First-principles data

## Fe2Co2PtNi (P4/mmm)
HSE06 results
minimum optical phonon frequency ω_min at the Γ point (imaginary modes negative): 108.7 cm-1

## RuCuAl4 (R-3m, rhombohedral)
optB86b-vdW results
calculated energy gap: 0.00 eV

## In2S2Se (Immm, orthorhombic)
mTASK results
calculated minimum direct band gap: 1.415 eV

## Rb2InGaH4 (Amm2, orthorhombic)
PET-OMAD-S+D3(BJ) (machine-learned potential) results
G_VRH: 9.60 GPa
isotropic Young's modulus in the Voigt–Reuss–Hill (VRH) scheme: 24.58 GPa
Hill-averaged Poisson ratio: 0.280
longitudinal wave speed cL in a polycrystal: 2.887 km/s
transverse sound velocity vt of the polycrystalline aggregate: 1.595 km/s
θD from elastic constants: 195.7 K

## Li2InGaSe4 (I-4, tetragonal), +3% uniaxial strain along [001], other dimensions held
r²SCAN results
calculated minimum direct band gap: 2.311 eV

## B2Ga2Al3As7 (R3m)
r2SCAN+D3(BJ) results
calculated minimum direct band gap: 0.536 eV

## aluminium phosphide (P42/mnm, tetragonal), on the lattice of AlAs
sX-LDA results
minimum optical phonon frequency ω_min at the Γ point (imaginary modes negative): 77.76 cm-1

## Ba2SrCu3O6 (C2/m), +2.4% biaxial strain in the (100) plane, other dimensions held
r²SCAN results
remark: doubtful: the average over energy may be far from the value at the Fermi level itself, and can even change the other way
electronic DOS in a window of about ±0.4 eV centered on the Fermi energy: 0.223 states/eV per atom

## PrIrPt (Imma, orthorhombic)
MVS results
net magnetic moment μ: 0.75 μB/atom

## layered hexagonal MgMoN2, +2.4% biaxial strain in the (11-20) plane
SCAN results
cell volume per atom: 10.0 Å^3/atom
measured: unstrained MgMoN2 (P63/mmc): volume 9.68 Å³/atom (298 K, diffraction)

## ordered Ge0.25Si0.75 (Cmme, orthorhombic)
HISS results
calculated energy gap: 0.93 eV

## W2AuPd3 (Pmm2, orthorhombic), +0.8% uniaxial strain along [001]
GGA-PBEsol results
electronic DOS in a window of about ±0.2 eV centered on the Fermi energy: 0.519 states/eV per atom
strain energy per atom: 1.023 meV atom⁻¹
tension-positive uniaxial stress: 2.659 GPa